crystal & symmetry & system & theory & remark & result & expt. \\
\hline
Zr2RuZn & P4/mmm & - & PBEsol+DMFT & - & calculated bandgap energy 0.00 eV & - \\
beta-cristobalite SiO$_{2}$ & No. 122 & Ir$_{Si}$ defect, site fraction 1/16 & PBEsol & - & total spin magnetic moment of the cell 3 Bohr magnetons & - \\
1T-NbS$_{2}$ & No. 164 & Zn$_{Nb}$ defect, Zn doping level: 25% & r2SCAN+D3(BJ) & - & near-Fermi-level density of states (DOS, window half-width ≈ 0.4 eV) 0.328 states/eV per atom & - \\
BaPbCr$_{2}$O$_{8}$ & No. 82 & - & r2SCAN & - & calculated bandgap energy 2.35 eV & - \\
RhPdNi$_{2}$Ge$_{2}$ & No. 99 & - & r2SCAN & - & a-axis lattice constant 3.559 Å; c-axis lattice parameter 6.237 Å & - \\
GeSiCSn & No. 25 & (100) surface plane, 16.2 Å thin film & MS1 & - & near-Fermi-level density of states (DOS, window half-width ≈ 0.2 eV) 0.123 states/eV per atom & - \\
trirutile Ta$_{2}$VO$_{6}$ & - & Nb$_{V}$ defect, site fraction 1/4 & PBEsol+DMFT & not the ground state & largest local d moment surviving at long times in the paramagnet 2.892 Bohr magnetons; largest instantaneous d-electron local moment 2.993 Bohr magnetons & - \\
Au$_{4}$InGa$_{2}$ & No. 166 & - & PBEsol & - & V/N 20.0 Å³/atom & - \\
Zr$_{5}$InPb$_{3}$ & No. 193 & Mo$_{Zr}$ defect (7-fold site), site fraction 1/20 & r2SCAN+SOC & - & near-Fermi-level density of states (DOS, window half-width ≈ 0.4 eV) 0.612 states/eV per atom & - \\
CaScAu$_{4}$ & No. 123 & - & HISS & - & near-Fermi-level density of states (DOS, window half-width ≈ 0.2 eV) 0.382 states/eV per atom & - \\
SrAgO2 & C2/m & - & HLE17 & doubtful & average electron effective mass 0.65 m0 & - \\
2H-YCuO2 & P63/mmc & Ag substituting for Cu, 1 in 8 & HSE06 & doubtful: it includes the strain energy of another functional's geometry & substitutional energy 0.75 eV & - \\
Y$_{2}$Pd$_{6}$B & No. 166 & (0001) surface plane, 18.5 Å thin film & PBEsol & - & E$_{surf}$ 1.43 J/m² & - \\
Nb$_{5}$WMo$_{4}$ & No. 123 & (101) surface plane, 6.3 Å thin film & PBEsol & - & electron work function 3.83 eV & - \\
La$_{4}$Fe$_{4}$Si$_{3}$Ge$_{5}$ & No. 8 & - & r2SCAN+rVV10 & - & near-Fermi-level density of states (DOS, window half-width ≈ 0.4 eV) 0.524 states/eV per atom & - \\
HfNbC & No. 8 & - & PET-OMat-S (machine-learned potential) & doubtful: the cell is unstable against strain in DFT & incompressibility 163 GPa & - \\
SrIr$_{2}$Si$_{2}$ & No. 139 & - & PBEsol & - & elastic tensor component C$_{33}$ 159.6 GPa; elastic tensor component C$_{44}$ 93.96 GPa; Poisson's ratio (Hill) 0.203; longitudinal wave velocity of the polycrystalline aggregate 5.009 km s⁻¹; transverse sound velocity v$_{t}$ of the polycrystalline aggregate 3.057 km s⁻¹; Debye characteristic temperature from elastic data 387.9 K & - \\
Hf$_{2}$ZrS$_{3}$Se$_{3}$ & No. 157 & 2D sheet, 3-layer & r2SCAN+D3(BJ) & - & average electron effective mass 0.46 m0 & - \\
skippenite (Bi2Se2Te) & R-3m & Al substituting for Bi, 1 in 14 & r2SCAN & doubtful: it includes the strain energy of another functional's geometry & substitutional energy -0.65 eV & - \\
CuCdAlS$_{3}$ & No. 8 & (010) surface plane, 3.8 Å thin film & HSE06 & - & calculated bandgap energy 2.98 eV & - \\
Y3PdAg2 & P4/mmm & (110) surface, 7.5 Å film & vdW-DF3-opt2 & - & electron work function 3.51 eV & - \\
Pb2FeBiO6 & C2/m & (010) surface, 5.7 Å film & PBEsol & not the ground state & E$_{surf}$ 0.45 J/m² & - \\
Mg$_{2}$HfO$_{4}$ & No. 141 & - & LDA & - & calculated widest band gap in the vicinity of the Fermi level 4.361 eV; calculated electronic gap between occupied and empty levels 4.361 eV & - \\
TiSi & No. 65 & (100) surface plane, 16.2 Å thin film & r2SCAN & - & electron work function 3.83 eV & - \\
NpSe & Fm-3m & - & r2SCAN & - & V/N 25.3 Å³/atom & - \\
D1a MoNi$_{4}$ & - & (101) surface plane, 11.9 Å thin film & HSE06 & - & calculated bandgap energy 0.00 eV & bulk MoNi4 (I4/m): band gap 0 eV (metallic, no gap) \\
Sr2CuSO2 & Immm & - & vdW-DF-C09 & - & formation energy -1.95 eV atom⁻¹ & - \\
Co4Ni2Cu & P3m1 & - & optB88-vdW & - & near-Fermi-level density of states (DOS, window half-width ≈ 0.4 eV) 1.035 states/eV per atom; DOS spin polarization near E$_{F}$ -53.04 %; highest spin moment of any atom 1.605 Bohr magnetons & - \\
CaO$_{2}$ & No. 205 & - & PBEsol & - & V/N 13.1 Å³/atom & - \\
Hf$_{4}$FeGa & No. 124 & Al$_{Ga}$ defect, site fraction 1/4 & r2SCAN+rVV10 & - & near-Fermi-level density of states (DOS, window half-width ≈ 0.4 eV) 0.956 states/eV per atom & - \\
Au$_{2}$SnSb$_{2}$ & No. 166 & neutral Va$_{Au}$ defect, simulation box of 35 atoms & r2SCAN & - & average outward breathing displacement of the defect's nearest neighbours 0.113 Å; max. displacement of host atoms 0.183 Å & - \\
CaBi & No. 123 & neutral C$_{i}$ defect, simulation box of 32 atoms & SG4 & doubtful & near-Fermi-level density of states (DOS, window half-width ≈ 0.4 eV) 0.401 states/eV per atom & - \\